AgTlTe (space group Pnma) was studied in HSE, where its calculated smallest direct gap equals 1.170 eV.

PdCrO₂ (space group C2/m) (under biaxial strain of -1.5% in the (001) plane) was studied in GGA-PBE, where its net spin moment equals 0.0 μB/atom.

Within GGA-PBEsol, InMnO₃ (space group P6₃/mmc) (spin-paired calculation) is found to have an electronic DOS in a window of about ±0.2 eV centered on the Fermi energy of 0.891 states/eV per atom and an energy referenced to the solution from a ferromagnetic initial guess of 1116 meV per Mn atom.

Within PET-OMAD-S (machine-learned potential), tetragonal tungsten disilicide ([110] axis strained uniaxially by -1.2%) is found to have an E_strain of 2.587 meV per atom and a tension-positive uniaxial stress of -5.213 GPa.

SbB₃O₆ (space group C2) was studied in DFT-LDA, where its volume per atom equals 11 Å³/atom.

Al₃P₂As (space group P3m1) ([0001] axis strained uniaxially by -1.5%) was studied in GGA-PBEsol, where its average lateral strain equals 0.334 %.

Within GFN1-xTB (tight binding), Mo₃VSe₈ (space group Pmm2) (remark: doubtful: it relaxed to a cell whose proportions differ from the given one's by over 8%) is found to have an electronic DOS in a window of about ±0.4 eV centered on the Fermi energy of 0.527 states/eV per atom.

In₂Al₃Sb₅ (space group R3m) was studied in GGA-PBE, where its volume per atom equals 32 Å³/atom.

Within PET-MAD-S 1.6 (machine-learned potential), BaSrMg₄Sb₄ (space group P-3m1) is found to have a volume per atom of 31 Å³/atom.

BaCd2CSe (space group P3m1) (+1% biaxial strain in the (0001) plane) was studied in GGA-PBE, where its E_strain equals 1.268 meV per atom and its average in-plane stress (tensile positive) equals 0.865 GPa.

B2 PdAl (under biaxial strain of -1% in the (110) plane) was studied in GGA-PBEsol, where its electronic DOS in a window of about ±0.2 eV centered on the Fermi energy equals 0.308 states/eV per atom, its mean Fermi speed equals 10.63 10⁵ m/s, its E_strain equals 2.415 meV per atom and its average in-plane stress (tensile positive) equals -2.853 GPa.

Within GGA-PBE, MnFeGa₂F₁₀ (space group C2/m) (under biaxial strain of +1.5% in the (001) plane) is found to have a lattice constant a of 10.22 angstrom, a length of lattice vector b of 3.844 angstrom, a c-axis lattice parameter of 9.888 angstrom, a ρ_calc of 3.831 g/cm³, a mean nearest-neighbour distance of 1.918 angstrom and a minimum first-shell distance around Fe of 1.917 angstrom.

molybdenum mononitride (MoN) (space group P6₃/mmc) ([0001] axis strained uniaxially by +0.8%) was studied in r²SCAN, where its E_strain equals 1.239 meV per atom and its tension-positive uniaxial stress equals 5.045 GPa.

Within GW (G0W0@PBE), cubic Li3Bi (space group Fm-3m) (+1.2% biaxial strain in the (001) plane) is found to have a calculated bandgap of 0.8 eV. When unstrained Li3Bi (Fm-3m) is measured, the band gap is 0.7 eV (thermal gap).

Within SevenNet-l3i5 (machine-learned potential), Pd₂Ni₂SiGe₃ (space group Pm) (under biaxial strain of +3% in the (001) plane) is found to have an E_strain of 4.752 meV per atom and an average in-plane stress (tensile positive) of 1.730 GPa.

Within GGA-PBEsol, KLaSn₂O₆ (space group Amm2) (remark: doubtful) is found to have a hole effective mass m_h* harmonically averaged over directions of 1.803 m0.

Within GGA-PBEsol, Ru₄Pt₂NiAl₇ (space group P4mm) is found to have a volume per atom of 13 Å³/atom.

bcc aluminum was studied in revPBE+D3(BJ), where its volume per atom equals 15 Å³/atom. As measured, Al (Fm-3m) has a volume of 16.41 Å³/atom (diffraction).

CsCl-type rubidium bromide was studied in GGA-PBE, where its electron band mass equals 0.33 m0.

IrCoAl2 (space group Fm-3m) (+1% uniaxial strain along [111]) was studied in DFT-LDA, where its electronic DOS in a window of about ±0.2 eV centered on the Fermi energy equals 0.403 states/eV per atom and its mean Fermi speed equals 3.635 10⁵ m/s.

Within DFT-LDA, In4C2Ge (space group R3m) (remark: doubtful: the k-mesh, or the interpolation on it, may be too coarse) is found to have an electronic DOS in a window of about ±0.2 eV centered on the Fermi energy of 0.308 states/eV per atom.

Ti4In2BO (space group P-3m1) was studied in MACE-MPA-0 (machine-learned potential), where its volume per atom equals 15 Å³/atom.

Within rigid-ion Morse (force field), SnSi₃O₈ (space group C2/m) is found to have a volume per atom of 9 Å³/atom.

Mo₃Re₇ (space group P3m1) (at 7.5 gigapascals) was studied in SevenNet-l3i5 (machine-learned potential), where its volume per atom equals 15 Å³/atom.